Simulation summary

MoAl (Fd-3m) by r2SCAN+D3(BJ)-ATM => cell volume per atom 14.8 Å3/atom
Sr<sub>2</sub>AgZn (Amm2, No. 38) by HSE06 => bulk modulus B<sub>0</sub> 25 GPa
rubidium hexafluoronickelate(IV) (Rb<sub>2</sub>NiF<sub>6</sub>) (Fm-3m, No. 225) by PBEsol => cell volume per atom 16.6 Å3/atom [measured: volume = 16.83 Å³/atom (diffraction)]
zirconium monosilicide (ZrSi) (Fm-3m, No. 225) by r²SCAN => cell volume per atom 19.7 Å3/atom [measured: ZrSi (Cmcm): volume = 17.49 Å³/atom (diffraction)]
HgTlInSnI<sub>4</sub> (Cm, No. 8) by r²SCAN => mean high-frequency relative permittivity 7.114, n<sub>avg</sub> (long-wavelength limit, mean over directions) 2.667
Sr<sub>2</sub>MgI<sub>6</sub> (C2/m, No. 12) by r²SCAN (remark: doubtful: it includes the strain energy of another functional's geometry) => formation enthalpy -1.84 eV/atom
Ca<sub>2</sub>Mg<sub>2</sub>Au<sub>4</sub>AlGa (C222, No. 21), under biaxial strain of -4.5% in the (010) plane by SCAN (remark: doubtful) => D(E) averaged from about 0.2 eV below to about 0.2 eV above E<sub>F</sub> 0.426 states/eV per atom
Li<sub>2</sub>TlPO<sub>4</sub> (I-42m, No. 121), -1.5% strain along the [100] axis, no transverse cell relaxation by LAK => calculated direct band gap 3.995 eV
LuCuSn (P6<sub>3</sub>mc, No. 186) by HSE06 => formation enthalpy -0.65 eV/atom
antiperovskite Co<sub>3</sub>InN by r²SCAN => D(E) averaged from about 0.2 eV below to about 0.2 eV above E<sub>F</sub> 0.322 states/eV per atom, near-E<sub>F</sub> spin polarization -54.13 %, largest on-site spin moment 1.104 μ_B
Sr<sub>2</sub>IrNiO<sub>6</sub> (I4/m, No. 87) by r²SCAN => lowest ω<sub>opt</sub>(Γ) (< 0 if imaginary) 34.75 cm⁻¹
VMoNbS<sub>6</sub> (Cm, No. 8), under biaxial strain of -1% in the (001) plane by rVV10 => D(E) averaged from about 0.2 eV below to about 0.2 eV above E<sub>F</sub> 0.409 states/eV per atom, strain energy per atom 2.483 meV/atom, average of the two in-plane principal stresses (tension taken as positive) -2.328 GPa